Task: estimate the PBE result for Cd2Mg in Fd-3m.
Answer: volume 22.9 Å³/atom

Task: estimate the PBE result for L11 PtCu in R-3m (+2% uniaxial strain along [0001]).
Answer: volume 14.2 Å³/atom

Q: What does r2SCAN give for CuK2Sb in Cmcm?
A: The volume is 32.5 Å³/atom.

When unstrained AgLi (Pm-3m) is measured, the volume is 15.90 Å³/atom (diffraction).
Q: What does PET-OMat-S (machine-learned potential) give for AgLi in P3m1 (+3% uniaxial strain parallel to [11-20])?
A: The volume is 17.6 Å³/atom.

Q: What does GFN1-xTB (tight binding) give for Co3Ni2Si10 in I4/mmm (biaxially strained by -2.4% in the (110) plane)?
A: The volume is 14.0 Å³/atom.

Measurements on Ag (Fm-3m) find a volume of 17.06 Å³/atom (diffraction).
Q: What does PBEsol give for 3C-elemental silver (remark: doubtful)?
A: The volume is 16.6 Å³/atom.

Task: estimate the PET-MAD-S 1.6+D3(BJ) (machine-learned potential) result for Ge3SiO8 in P2/m.
Answer: volume 8.9 Å³/atom

Q: What does GFN1-xTB (tight binding) give for ordered Sn0.125Ge0.875 in Pmm2?
A: The volume is 25.2 Å³/atom.

Task: estimate the PET-OMAD-S (machine-learned potential) result for Cd3S6W in Fm-3m.
Answer: volume 22.8 Å³/atom

In the lab, ZnO (P63mc) shows a volume of 11.90 Å³/atom (293 K, diffraction).
Q: What does rigid-ion Morse (force field) give for wurtzite zinc(II) oxide?
A: The volume is 11.6 Å³/atom.

Task: estimate the CHGNet 0.3.0 (machine-learned potential) result for ordered ZnS0.5Se0.5 in P-4m2 (biaxially strained by +2% in the (001) plane).
Answer: volume 22.1 Å³/atom

Q: What does rSCAN give for LaNSc3 in Pm-3m?
A: The volume is 20.2 Å³/atom.

Task: estimate the r2SCAN+rVV10 result for D022 hafnium trialuminide.
Answer: volume 16.9 Å³/atom

Task: estimate the rev-vdW-DF2 result for Nb2Se5Te3W2 in P3m1 (biaxially strained by +0.5% in the (0001) plane).
Answer: volume 23.2 Å³/atom

In experiments on SiO2 (P3121), the volume is 12.58 Å³/atom (diffraction).
Task: estimate the AM05 result for α-quartz SiO2 in P3121.
Answer: volume 12.5 Å³/atom

Task: estimate the MACE-MPA-0 (machine-learned potential) result for zinc metastannate in Cm.
Answer: volume 13.1 Å³/atom